Simulation summary

Crystal	Space group	System	Theory	Volume [Å³/atom]	expt.
Ga₂Zn₂La₃	#12	-	PBEsol	24	-
C₃H₆N₈	#2	+2% biaxial strain parallel to (001)	r2SCAN+D3(BJ)	9	unstrained C3H6N8 (P-1): volume 8.57 Å³/atom (150 K, diffraction)
Cr₇V	#139	pressure: 4 GPa	r2SCAN+rVV10	11	-
AlGa₃Se₃S	#156	-	rev-vdW-DF2	24	-